First-principles data

* BiSbSeTe₂ (space group #8): PET-OMat-S+D3(BJ) (machine-learned potential) E − E(C2/m order, 56% unlike pairs) 2.086 meV atom⁻¹
* TiWO₅ (space group #6): PBE density of states within about 0.2 eV of the Fermi energy 0.080 states/eV per atom
* Zn₂CdSe₃ (space group #36), at the lattice parameters of Zn₂CdS₃: PBE direction-averaged hole mass m_h (harmonic mean) 0.281 m_0
* CuO (space group #131), -1.5% equibiaxial strain in (001): PBEsol density of states within about 0.2 eV of the Fermi energy 0.558 states/eV per atom, ⟨v_F⟩ 2.999 10⁵ m/s
* GaB₂As₃ (space group #44): PBE (remark: doubtful) conduction-band effective mass 0.28 m_0
* In2SbAs (space group P-4m2): PBE lowest optical phonon frequency at Γ (imaginary shown as negative) 44.13 cm-1
* RbAg3O2 (space group P-3m1): LDA calculated direct band gap 1.326 eV
* MgGeN₂ (space group #166): PBE volume 14.3 Å³ per atom
* Lu2O2Se (space group P-3m1): CHGNet 0.3.0 (machine-learned potential) volume 16.5 Å³ per atom
* HfTi₂Nb₂N₅ (space group #160), -2% [112̄0] uniaxial strain: PBEsol density of states within about 0.2 eV of the Fermi energy 0.368 states/eV per atom, E_strained − E_unstrained 5.526 meV atom⁻¹, applied uniaxial stress (σ > 0 for tension) -8.366 GPa
* hexagonal WC (space group #187): PET-OMAD-S (machine-learned potential) volume 10.3 Å³ per atom; vs experiment: volume 10.32 Å³/atom (diffraction)
* In₆PNAs₄ (space group #25), +2.4% equibiaxial strain in (001): PBEsol a 4.241 Å, lattice constant b 12.86 Å, c 5.640 Å, crystal density 5.580 g/cm³, nearest-neighbor distance averaged over all atoms 2.465 Å, distance from arsenic to the closest atom in its first coordination shell 2.617 Å
* ZnGeN2 (space group P-6m2), on the lattice of ZnSiN2: RPBE+D3 density of states within about 0.2 eV of the Fermi energy 0.284 states/eV per atom, ⟨v_F⟩ 4.093 10⁵ m/s
* CaMg2Sb2 (space group P-3m1), +1.2% uniaxial strain along [1-100]: PBEsol direction-averaged hole mass m_h (harmonic mean) 0.203 m_0, E_strained − E_unstrained 0.844 meV atom⁻¹, applied uniaxial stress (σ > 0 for tension) 0.811 GPa
* ordered HgTe₀.₅S₀.₅ (space group #46): PBEsol crystal density 9.501 g/cm³, nearest-neighbor distance averaged over all atoms 2.704 Å, a 7.292 Å, lattice constant b 7.310 Å, c 7.355 Å, average distance from the Hg site to the atoms in its nearest-neighbour shell 3.144 Å
* W₂Mo₂S₇Se (space group #156), -1.5% (0001) biaxial strain, out-of-plane dimension fixed: PBE+D3(BJ) direction-averaged hole mass m_h (harmonic mean) 0.898 m_0, E_strained − E_unstrained 7.837 meV atom⁻¹, average in-plane stress (tensile positive) -4.641 GPa
* ordered Al₀.₅Ga₁.₅O₃ (space group #146), -2% equibiaxial strain in (0001): HSE06@PBE calculated direct band gap 5.123 eV; vs experiment: Al0.5Ga1.5O3 (alloy, monoclinic beta, C2/m): band gap 5.15 eV (film, XPS energy loss onset)
* SnO, 2D sheet, strained -0.8% along both in-plane axes: WC calculated direct band gap 2.758 eV
* α-quartz GeO₂: HSE06@PBE calculated direct band gap 4.937 eV; vs experiment: band gap 6.6 eV (hexagonal, quartz type)
* Mg₂ZrHfO₆ (space group #123): PBE Hill-averaged shear modulus G_H 72.75 GPa, Hill Young's modulus E_H 190.0 GPa, C11 255.6 GPa, C12 160.4 GPa, C13 74.21 GPa
* KEuAu₂As₂ (space group #164): PBEsol formation energy from the elements -0.69 eV per atom
* Sn₃Si₂GeO₁₂ (space group #3), at a pressure of 5 GPa: r²SCAN (remark: without LO-TO splitting) maximum zone-center phonon frequency (no LO-TO splitting) 1047 cm-1
* AlW₇ (space group #65): PBEsol (remark: without LO-TO splitting) maximum zone-center phonon frequency (no LO-TO splitting) 352 cm-1
* CoCu₃ (space group #65), +3% [100] uniaxial strain: BLYP net magnetic moment μ 0.33 Bohr magnetons per atom